When PdTe2 (P-3m1) is measured, the formation enthalpy is -75.75 kJ/mol (298.15 K, solution calorimetry). At the the RPA on formation and cohesion (on PBEsol's orbitals) level, merenskyite (PdTe₂) shows a compound formation energy from RPA total energies of -0.34 eV per atom and a RPA atomization energy per atom of 2.95 eV per atom. According to the RPA on formation and cohesion (on PBEsol's orbitals), LaY2GaO6 (Cmc21) has a compound formation energy from RPA total energies of -3.38 eV per atom. At the the RPA on formation and cohesion (on PBEsol's orbitals) level, hexagonal RhB shows a compound formation energy from RPA total energies of -0.37 eV per atom and a RPA atomization energy per atom of 5.82 eV per atom. Experimentally, Zn2La (Imma) has a formation enthalpy of -101.1 kJ/mol (powder, 298 K, solution calorimetry in liquid tin). According to the RPA on formation and cohesion (on PBEsol's orbitals), Zn₂La (#74) has a compound formation energy from RPA total energies of -0.35 eV per atom. According to the RPA on formation and cohesion (on PBEsol's orbitals), IrLa₂Si₃ (#191) has a compound formation energy from RPA total energies of -0.89 eV per atom. At the the RPA on formation and cohesion (on PBEsol's orbitals) level, perovskite ScLaO₃ shows a compound formation energy from RPA total energies of -3.76 eV per atom. In experiments on NiSb (P63/mmc), the formation enthalpy is -70.61 kJ/mol (powder, 298 K, high-temperature direct synthesis calorimetry). At the the RPA on formation and cohesion (on PBEsol's orbitals) level, breithauptite (NiSb) shows a compound formation energy from RPA total energies of -0.29 eV per atom. According to the RPA on formation and cohesion (on PBEsol's orbitals), KRh2As2 (I4/mmm) (remark: from grey As) has a compound formation energy from RPA total energies of -0.58 eV per atom. According to the RPA on formation and cohesion (on PBEsol's orbitals), Li13Pd3 (P4/mmm) has a compound formation energy from RPA total energies of -0.20 eV per atom and a RPA atomization energy per atom of 2.06 eV per atom. At the the RPA on formation and cohesion (on PBEsol's orbitals) level, CoMgGe (#62) (remark: from ferromagnetic hcp Co) shows a compound formation energy from RPA total energies of -0.27 eV per atom. According to the RPA on formation and cohesion (on r2SCAN's orbitals), SrN₂ (#139) has a compound formation energy from RPA total energies of -0.44 eV per atom and a RPA atomization energy per atom of 4.13 eV per atom. At the the RPA on formation and cohesion (on PBEsol's orbitals) level, SnLi₂N₂ (#164) (remark: from white Sn) shows a compound formation energy from RPA total energies of -0.35 eV per atom. According to the RPA on formation and cohesion (on PBEsol's orbitals), AlScCO (#186) has a compound formation energy from RPA total energies of -1.94 eV per atom and a RPA atomization energy per atom of 5.99 eV per atom. In experiments on ScNi (Pm-3m), the formation enthalpy is -89.3 kJ/mol (give or take 0.024, by direct synthesis calorimetry). At the the RPA on formation and cohesion (on PBEsol's orbitals) level, ScNi (Pm-3m) shows a compound formation energy from RPA total energies of -0.49 eV per atom. At the the RPA on formation and cohesion (on PBEsol's orbitals) level, MoIr3 (P63/mmc) shows a compound formation energy from RPA total energies of -0.38 eV per atom. At the the RPA on formation and cohesion (on PBEsol's orbitals) level, RhSbO₄ (#30) shows a compound formation energy from RPA total energies of -1.19 eV per atom and a RPA atomization energy per atom of 4.15 eV per atom. According to the RPA on formation and cohesion (on PBEsol's orbitals), PtSrSi (#198) has a compound formation energy from RPA total energies of -0.97 eV per atom. According to the RPA on formation and cohesion (on PBEsol's orbitals), YPt2In (P63/mmc) (remark: from fcc In) has a compound formation energy from RPA total energies of -1.01 eV per atom. At the the RPA on formation and cohesion (on PBEsol's orbitals) level, B2 AlSc (#221) shows a compound formation energy from RPA total energies of -0.46 eV per atom and a RPA atomization energy per atom of 3.87 eV per atom. At the the RPA on formation and cohesion (on PBEsol's orbitals) level, Li3Sn (Fm-3m) (remark: from white Sn) shows a compound formation energy from RPA total energies of -0.41 eV per atom. At the the RPA on formation and cohesion (on PBE's orbitals) level, PtCs₂H₆ (#225) shows a compound formation energy from RPA total energies of -0.40 eV per atom. According to the RPA on formation and cohesion (on PBEsol's orbitals), AlGaTi₂ (#123) (remark: from hcp Ti) has a compound formation energy from RPA total energies of -0.46 eV per atom. According to the RPA on formation and cohesion (on PBEsol's orbitals), SnPtSc (#216) (remark: from white Sn) has a compound formation energy from RPA total energies of -1.06 eV per atom. At the the RPA on formation and cohesion (on PBEsol's orbitals) level, NiScAs (#189) (remark: from grey As) shows a compound formation energy from RPA total energies of -1.03 eV per atom.